DFT results

formula  space group  case  theory  remark  result  measured
Cd2ZnS2Se  Imm2  (100) surface, 4.1 Å film  GGA-PBEsol  -  γ_surf 0.3 J/m²  -
cubic silver(I) iodide  Fm-3m, no. 225  -  GGA-PBEsol  -  calculated largest gap near EF 0.379 eV; calculated energy of the lowest unoccupied state relative to the highest occupied state 0.379 eV  AgI (phase not stated): band gap = 2.82 eV
Ni2GeSi  P21  -  PET-OMat-S (machine-learned potential)  -  G_Hill 32.73 GPa; Young's modulus (Voigt–Reuss–Hill average) 91.30 GPa  -
trigonal Bi3 Ge1 Sc1 Te7  P3m1, no. 156  neutral Bi vacancy defect (VBi) (site 2 of 3), supercell of 36 atoms  r²SCAN+rVV10  doubtful: the moment doesn't fit the electron count, so bands are partly filled on this k-mesh  net magnetic moment of the simulation cell (spin only) 0.778 Bohr magnetons; largest single-site spin moment (m_max) 0.107 Bohr magnetons  -
monoclinic Hf1 Mo2 N6 Ti2 Zr1  Pm, no. 6  -  GGA-PBE  -  electronic DOS in a window of about ±0.4 eV centered on the Fermi energy 0.362 states/eV per atom; alloy formation enthalpy from the Pm parent compounds ZrTiMoN3 and HfTiMoN3 0.240 meV per atom  -
ferroelectric orthorhombic hafnium dioxide(1 0 0)  -  slab thickness = 10.4 Å  PW91  -  electron affinity 3.0 eV  HfO2 (phase not stated): electron affinity = 2.7 eV
rhombohedral Na2 O6 Ta1 V1  R3, no. 146  -  DFT-LDA  -  mass density 5.757 g/cc; ⟨dNN⟩ 1.921 Å; unit-cell edge length a 5.319 Å; unit-cell parameter c 13.20 Å; average nearest-neighbor distance around Na (CN = 3) 2.343 Å  -
orthorhombic Al4 As5 Ga1(1 0 0)  Imm2, no. 44  slab thickness = 8.1 Å  HSE06@PBE  doubtful: the k-points may have missed a band edge, or a crossing of bands  electron affinity 3.8 eV  -
InGaBi2  P-4m2  (001) surface, 19.1 Å film  vdW-DF-cx  doubtful  electronic DOS in a window of about ±0.2 eV centered on the Fermi energy 0.281 states/eV per atom  -
monoclinic bismuth disulfide(0 0 1)  C2/m, no. 12  slab thickness = 22.0 Å  GGA-PBEsol  doubtful: it includes the strain energy of another functional's geometry  γ_surf 0.2 J/m²  -
monoclinic Cu3 Ni3 Sn2  Pm, no. 6  substitutional Cd on the Sn site (CdSn) (site 2 of 2), x_Cd = 25%  r²SCAN  -  electronic DOS in a window of about ±0.4 eV centered on the Fermi energy 0.521 states/eV per atom  -
TaWMo10  I4/mmm  -  optB88-vdW  doubtful: it includes the strain energy of another functional's geometry  E_f 0.0 eV atom⁻¹  -
Co10AgPd3  Pm  -  MACE-MPA-0 (machine-learned potential)  -  E_f 0.1 eV atom⁻¹  -
tetragonal In2 Ni1(1 0 1)  I4/mcm, no. 140  slab thickness = 8.4 Å  GGA-PBEsol  doubtful  electronic DOS in a window of about ±0.2 eV centered on the Fermi energy 0.631 states/eV per atom  -
B1 lead(II) telluride  -  -  GGA-PBE  -  G_Hill 23.78 GPa; Young's modulus (Voigt–Reuss–Hill average) 59.21 GPa; C11 104.1 GPa; C12 6.03 GPa; C44 13.97 GPa; max. Γ phonon freq. (computed cell) 70.38 cm^-1  shear modulus = 21.1 GPa (300 K, ultrasonic pulse-echo), Young's modulus = 56 GPa (cubic, 293 K, polycrystal average from single-crystal data), C11 = 107.2 GPa (altaite, 298 K), C12 = 7.7 GPa (300 K), C44 = 13.22 GPa (single crystal, 300 K)
NaCl-type lanthanum monotelluride(1 1 0)  -  slab thickness = 9.0 Å  rVV10  doubtful  electronic DOS in a window of about ±0.2 eV centered on the Fermi energy 0.872 states/eV per atom  -
titania(B)  C2/m, no. 12  (1 0 0) face, slab thickness = 5.9 Å  HSE  -  calculated band gap 4.9 eV  TiO2 (TiO2 (B), C2/m): band gap = 3.0 eV (n-type)
NbMo3Se8  Imm2  -  PBE+D3(BJ)  -  unit-cell edge length a 3.314 Å; b-axis lattice constant 25.09 Å; unit-cell parameter c 5.743 Å  -
trigonal Ge1 O8 Si3  P3, no. 143  -  AM05  doubtful: it includes the strain energy of another functional's geometry  alloy formation enthalpy from the P6322 parent compounds SiO2 and GeO2 5.861 meV per atom  -
Ga4Al2N5P  P3m1  neutral Ga vacancy (site 2 of 4), 36-atom cell, from the pure elements  GGA-PBE  -  E_f 4.0 eV  -
hexagonal Al2 In1 N3  P6_3mc, no. 186  neutral Al vacancy defect (VAl) (site 1 of 2), 36-atom supercell, elemental reference states  GGA-PBE  doubtful: it includes the strain energy of another functional's geometry  E_f 8.3 eV  -
rhombohedral Co1 Pd1(11-20)  R-3m, no. 166  slab thickness = 5.4 Å  DFT-LDA  -  magnetic moment per atom 1.1 μ_B/atom  -
tetragonal Co2 Fe1 Ni3(1 1 0)  P4mm, no. 99  slab thickness = 3.5 Å  MACE-MPA-0 (machine-learned potential)  -  γ_surf 2.3 J/m²  -
trigonal As2 C1 Nb1 Ti2  P3m1, no. 156  substitutional Mn on the Ti site (MnTi) (6-fold site), sublattice concentration 1/8  GGA-PBE  -  electronic DOS in a window of about ±0.4 eV centered on the Fermi energy 0.573 states/eV per atom  -
B2 YIr(1 1 0)  Pm-3m, no. 221  slab thickness = 9.6 Å  GGA-PBEsol  doubtful  vacuum work function 3.8 eV  -
Mo  Im-3m  Pb substituting for Mo, 3.12% Pb  GGA-PBE  -  unit-cell edge length a 3.177 Å; average nearest-neighbor distance at the 8-coordinate dopant site 2.848 Å; volumetric strain based on volume per atom 1.465 %  -
Ba4BiSb  I4mm  (100) surface, 10.7 Å film  PET-MAD-S 1.6 (machine-learned potential)  -  γ_surf 0.4 J/m²  -
monoclinic Cu1 Ni1 S2 Se2(1 1 0)  P2/m, no. 10  slab thickness = 8.7 Å  MACE-MPA-0 (machine-learned potential)  -  γ_surf 0.2 J/m²  -
AlSb  F-43m  (110) surface, 8.7 Å film  PET-OMat-S (machine-learned potential)  -  γ_surf 0.5 J/m²  -
cadmium telluride(1 1 0)  -  slab thickness = 7.0 Å  r²SCAN+D4  -  γ_surf 0.4 J/m²  -
CsPbF3  Amm2  -  GGA-PBE  -  E_f -2.5 eV atom⁻¹  -
hexagonal Mo1 S1 Se1  P-6m2, no. 187  neutral S vacancy defect (VS), supercell of 24 atoms  HSE  -  calculated largest gap near EF 0.499 eV; calculated energy of the lowest unoccupied state relative to the highest occupied state 0.499 eV  Mo1 S1 Se1 (P3m1): band gap = 1.96 eV (film, 1 layer, 13 K, scanning tunnelling spectroscopy)